{"formula": "Ca4MgSe5", "sg": "R-3m", "xc": "optB86b-vdW", "theoretical band gap [eV]": 2.09}
{"formula": "PdSe6Br2", "sg": "No. 2", "xc": "r²SCAN+rVV10", "theoretical band gap [eV]": 0.93}
{"formula": "mercury monoxide", "sg": "No. 223", "case": "at the lattice parameters of CdO", "xc": "PBE0", "remark": "doubtful: the k-mesh, or the interpolation on it, may be too coarse", "theoretical band gap [eV]": 0.72, "observed": "unstrained HgO (Pnma): band gap = 1.9 eV (powder)"}
{"formula": "Al5P2As2Bi", "sg": "R3m", "case": "-1.5% biaxial strain in the (0001) plane", "xc": "r²SCAN+SOC", "theoretical band gap [eV]": 0.00}
{"formula": "CdHgZn2Se4", "sg": "No. 111", "case": "at the lattice parameters of CdHgZn2S4", "xc": "SOGGA", "theoretical band gap [eV]": 0.67}
{"formula": "FePd3", "sg": "No. 123", "xc": "DFT (PBEsol)", "theoretical band gap [eV]": 0.00, "observed": "FePd3 (Pm-3m): band gap = 0 eV (a metal, no gap)"}
{"formula": "Be2CdZnS4", "sg": "P3m1", "xc": "r²SCAN+D3(BJ)-ATM", "theoretical band gap [eV]": 2.41}
{"formula": "TiWIr6", "sg": "No. 123", "xc": "hybrid DFT (HSE06)", "theoretical band gap [eV]": 0.00}
{"formula": "TaIrCoAl", "sg": "No. 160", "case": "-1% biaxial strain parallel to (110)", "xc": "DFT (r2SCAN)", "theoretical band gap [eV]": 0.43}
{"formula": "ordered Mg0.5Hg0.5S", "sg": "No. 166", "case": "under 2 GPa", "xc": "hybrid DFT (HSE06)", "theoretical band gap [eV]": 2.42}
{"formula": "chalcopyrite cadmium germanium diarsenide", "case": "+1.5% uniaxial strain parallel to [110]", "xc": "B1WC", "theoretical band gap [eV]": 0.38, "observed": "unstrained CdGeAs2 (I-42d): band gap = 0.57 eV"}
{"formula": "CoNi2Ga", "sg": "P4/mmm", "case": "-3% uniaxial strain along [001], other dimensions held", "xc": "rVV10", "theoretical band gap [eV]": 0.00}
{"formula": "Hf2Sn", "sg": "No. 139", "xc": "PBEsol+SOC", "theoretical band gap [eV]": 0.00}
{"formula": "Mg2Cd2SSe3", "sg": "P3m1", "case": "+2% biaxial strain in the (11-20) plane, other dimensions held", "xc": "hybrid DFT (HSE06)", "theoretical band gap [eV]": 2.10}
{"formula": "CaN2", "sg": "I4/mmm", "case": "on the lattice of SrN2", "xc": "r²SCAN+D3(BJ)", "theoretical band gap [eV]": 0.00}
{"formula": "NaSrBi", "sg": "No. 216", "xc": "TM", "theoretical band gap [eV]": 1.01}
{"formula": "Fr2RbBiH2F4", "sg": "No. 139", "xc": "SCAN+rVV10", "theoretical band gap [eV]": 2.41}
{"formula": "CsAu3Te2", "sg": "No. 164", "xc": "r²SCAN50", "theoretical band gap [eV]": 5.03}
{"formula": "Ru2Pt3", "sg": "No. 166", "xc": "BEEF-vdW", "theoretical band gap [eV]": 0.00}
{"formula": "cubic BaFeO3", "sg": "Pm-3m", "case": "at 3 GPa", "xc": "OFR2", "theoretical band gap [eV]": 0.00}
{"formula": "C15 TaCr2", "case": "+2.25% (111) biaxial strain, out-of-plane dimension fixed", "xc": "DFT (PBEsol)", "theoretical band gap [eV]": 0.00}
{"formula": "K2NaI3", "sg": "Immm", "xc": "DFT (PBEsol)", "theoretical band gap [eV]": 3.66}
{"formula": "magnesium boronitride", "sg": "No. 123", "case": "-2% biaxial strain parallel to (001)", "xc": "N12-SX", "theoretical band gap [eV]": 1.64}
{"formula": "Cu2VTeS3", "sg": "No. 8", "case": "+1.5% biaxial strain parallel to (001)", "xc": "PBEsol+DMFT", "theoretical band gap [eV]": 0.00}
{"formula": "monoclinic Cu2GeS3", "sg": "Cc", "xc": "HISS", "theoretical band gap [eV]": 2.02, "observed": "band gap = 1.59 eV (exciton photoluminescence)"}
{"formula": "LiTlRuH6", "sg": "No. 149", "xc": "hybrid DFT (HSE06)", "theoretical band gap [eV]": 1.87}
{"formula": "RhPtZnSn", "sg": "No. 47", "xc": "hybrid DFT (HSE06)", "theoretical band gap [eV]": 0.00}
{"formula": "strontium metatantalate", "sg": "No. 12", "xc": "DFT (PBEsol)", "theoretical band gap [eV]": 4.14, "observed": "SrTa2O6 (phase not stated): band gap = 4.4 eV (powder)"}
{"formula": "InMnGaF6", "sg": "No. 149", "case": "+3% (0001) biaxial strain, out-of-plane dimension fixed", "xc": "evGW0@r²SCAN", "theoretical band gap [eV]": 7.02}
{"formula": "Sc3H2FBr3I3", "sg": "No. 8", "xc": "B3LYP", "theoretical band gap [eV]": 3.57}
{"formula": "PdAl2", "sg": "Fm-3m", "xc": "LAK", "theoretical band gap [eV]": 0.00}
{"formula": "CuAu-ordered Ga0.5Al0.5N", "case": "[100]–[001] shear strain: +1.12%", "xc": "HSEsol", "theoretical band gap [eV]": 4.11}